According to the study of a defect (r²SCAN+rVV10, against HSE06's band edges), an interstitial H atom in Cs$_{2}$Ag$_{2}$TiTe$_{4}$ (space group P4$_{2}$/mcm) has a ΔE$_{f}$ of the defect at midgap under optimal growth conditions for its formation of 1.91 eV.
According to r²SCAN+rVV10, PbLa$_{3}$Sb$_{4}$Se$_{4}$S$_{8}$ (space group P1) has a formation energy per atom of -1.11 eV/atom.
At the r²SCAN level, the La$_{3}$Ga$_{5}$GeO$_{14}$ (10$\bar{1}$0) surface (space group P321) shows a valence band maximum below the vacuum level of 6.22 eV.
According to r²SCAN, Sr$_{3}$As$_{2}$O$_{6}$ (space group R$\bar{3}$m) has a V/N of 15.9 Å³ per atom.
At the r²SCAN level, ordered MnGe$_{0.5}$Si$_{0.5}$ (space group P2$_{1}$) shows a mean formation energy of a set of vacancies of 1.15 eV.
At the r²SCAN level, the (001) surface of P4O6 (space group Cmcm) shows a surface energy per unit area of 0.02 J/m².
At the r²SCAN+rVV10 level, Zn2AsBr (space group No. 55) shows a magnetic moment of 0.00 μB per atom.
At the r²SCANh level, Ca6Cu5AuBiP5 (space group P-62m) shows a V/N of 19.9 Å³ per atom.
At the DD-RSH-CAM level, NaAlS$_{2}$ (space group I$\bar{4}$2d) shows a theoretical band gap of 5.88 eV.
At the r²SCAN+rVV10 level, Pd$_{29}$Se$_{4}$ (space group P$\bar{4}$2m) shows a mean surface energy of the equilibrium morphology of 1.10 J/m², a largest {hkl} Wulff area fraction of 46 %, an ECS flatness of 2.42, an elongation ratio of the Wulff shape of 1, a Wadell sphericity of the Wulff polyhedron of 0.82 and a 5 nm particle formation energy of 0.095 eV/atom.
At the r²SCAN+rVV10 level, Lu$_{2}$SnS$_{4}$ (space group Pnma) shows a V/N of 24.2 Å³ per atom.
At the r²SCAN level, LaCuOS (space group P4/nmm) shows a ρ of 6.17 g cm⁻³, a decomposition energy ΔE$_{d}$ (compound minus competing phases) of -22 meV/atom and a cohesive energy of the solid of 5.67 eV/atom. When LaCuOS (P4/nmm) is measured, the density is 6.14 g/cm³ (measured density).
According to r²SCAN+rVV10, CsLaSi2Te2O12 (space group P-3) has a V/N of 14.1 Å³ per atom.
According to HSE, SrSO$_{4}$ (space group P2$_{1}$2$_{1}$2$_{1}$) has a V/N of 14.4 Å³ per atom. When SrSO4 (Pnma) is measured, the volume is 12.78 Å³/atom (diffraction).
At the r²SCAN level, Mn$_{4}$ScN$_{5}$ (space group C2/m) shows a V/N of 9.6 Å³ per atom.
According to r²SCANh, Y$_{11}$Ga$_{20}$SbO$_{48}$ (space group C2) has a theoretical band gap of 3.76 eV.
According to r²SCAN+rVV10, PbGa3Te3I2 (space group P3m1) has a ρ of 5.77 g cm⁻³, a decomposition energy ΔE$_{d}$ (compound minus competing phases) of 33 meV/atom and a cohesive energy of the solid of 3.00 eV/atom.
At the r²SCAN level, Sr$_{2}$BN$_{2}$Cl (space group Pnma) shows a ρ of 3.46 g cm⁻³, a decomposition energy ΔE$_{d}$ (compound minus competing phases) of -33 meV/atom and a cohesive energy of the solid of 5.15 eV/atom. Experiment gives Sr2BN2Cl (orthorhombic) a density of 3.501 g/cm³ (X-ray density).
According to r²SCAN+rVV10, Sc5PbB8Bi (space group P3m1) (no spin) has a V/N of 13.4 Å³ per atom.
At the r²SCAN level, the Na$_{2}$BiSbO$_{6}$ (011) surface (space group Pnn2) (remark: may be polar) shows a surface energy per unit area of 0.82 J/m².
According to r²SCAN, triclinic RbNbO$_{3}$ has a ρ of 4.45 g cm⁻³ and a cohesive energy of the solid of 5.85 eV/atom.
According to r²SCAN+rVV10, the Cs$_{2}$Au (10$\bar{1}$3) surface (space group P6$_{3}$/mmc) has a surface energy per unit area of 0.09 J/m².
According to the study of adsorption in HSE06 (starting from r²SCAN+rVV10's structures), the (100) surface of YBiS3 (space group Pnma) (slab: large) has a HSE06 ΔE$_{ads}$(H) of 0.12 eV.
At the r²SCAN level, MnFe$_{2}$Ge$_{2}$ (space group Pmma) shows a ρ of 7.36 g cm⁻³, a decomposition energy ΔE$_{d}$ (compound minus competing phases) of 65 meV/atom, a cohesive energy of the solid of 4.11 eV/atom and a total DOS at the Fermi energy of 0.45 per eV per atom.